{"formula": "InAlSc3YAs6", "sg": "Pmm2, No. 25", "case": "neutral point defect Va_As (site 5 of 6), 24-atom cell", "xc": "PBEsol", "density of states within about 0.4 eV of the Fermi level [states/eV per atom]": 0.326}
{"formula": "PbSnO2", "sg": "P4/nmm", "case": "sheet, 1 layer", "xc": "PBE+D3(BJ)", "mean distance to the nearest neighbour [Å]": 2.279, "height between the outermost atoms [Å]": 2.401, "lattice constant a [Å]": 3.905}
{"formula": "GeSb2SeTe3", "sg": "R3m, No. 160", "case": "atomically thin sheet, 2 layers", "xc": "HSE06", "remark": "doubtful", "electron affinity [eV]": 5.21}
{"formula": "MgCdZn2O4", "sg": "P3m1", "xc": "MACE-MPA-0 (machine-learned potential)", "shear modulus (Hill average) [GPa]": 32.36, "Young's modulus (Hill average) [GPa]": 88.44, "elastic constant C11 [GPa]": 152.7, "elastic constant C12 [GPa]": 85.28, "elastic constant C13 [GPa]": 84.35, "elastic constant C33 [GPa]": 182.2}
{"formula": "NaBH4", "sg": "P42/nmc, No. 137", "measured": "a = 4.332, c = 5.869 Å (10 K, neutron powder diffraction)", "xc": "PBEsol", "remark": "doubtful", "lattice constant a [Å]": 4.272, "lattice constant c [Å]": 5.813}
{"formula": "Hf2CN", "sg": "P-3m1, No. 164", "case": "neutral point defect Va_Hf, 36-atom cell", "xc": "r2SCAN+SOC", "density of states within about 0.4 eV of the Fermi level [states/eV per atom]": 0.257}
{"formula": "Si4GeCSn2", "sg": "Cm, No. 8", "xc": "PBEsol", "volume [Å³/atom]": 20.7}
{"formula": "Pd2Au3Cu2Si3", "sg": "P2/m", "xc": "RPBE", "formation energy [eV/atom]": -0.08}
{"formula": "beta-Co", "case": "(110) slab, 4.9 Å film", "measured": "Co (fcc, Fm-3m): work function 5 eV", "xc": "PBEsol", "work function [eV]": 4.52}
{"formula": "Ge2S3Se", "case": "P substituting for S (site 1 of 3) in a sheet, 5.56% P", "xc": "PBEsol", "computed gap between filled and empty levels [eV]": 0.000}
{"formula": "Ni2GeSi", "sg": "Pmn21", "case": "(100) surface, 5.1 Å film", "xc": "PBE", "work function [eV]": 4.53}
{"formula": "ordered Sn0.125Si0.375Ge0.5", "sg": "P-43m, No. 215", "xc": "PET-OMat-S (machine-learned potential)", "shear modulus (Hill average) [GPa]": 43.69, "Young's modulus (Hill average) [GPa]": 106.5, "energy of mixing from SiGe and SnGe in the F-43m structure [meV/atom]": 39.66, "Poisson's ratio (Hill average)": 0.219, "Vickers hardness (empirical estimate) [GPa]": 6.597, "longitudinal speed of sound in a polycrystal [km/s]": 5.302}
{"formula": "GeSiO4", "sg": "Cmmm", "case": "(010) surface, 9.2 Å film", "xc": "HSE06@PBE", "computed smallest direct gap [eV]": 3.785}
{"formula": "TaMoN2", "sg": "P-6", "xc": "PET-OMat-S (machine-learned potential)", "formation energy [eV/atom]": -0.68}
{"formula": "NbFeSe4", "sg": "Cm, No. 8", "case": "atomically thin sheet, 5 layers", "xc": "LDA", "remark": "doubtful: it includes the strain energy of another functional's geometry", "cleavage energy [J/m2]": 0.22}
{"formula": "alpha-Ga2O3", "sg": "R-3c", "case": "Cd substituting for Ga, 25% Cd", "xc": "revPBE+D3(BJ)", "net spin moment of the cell [μB]": 1, "largest spin moment on one atom [μB]": 0.176}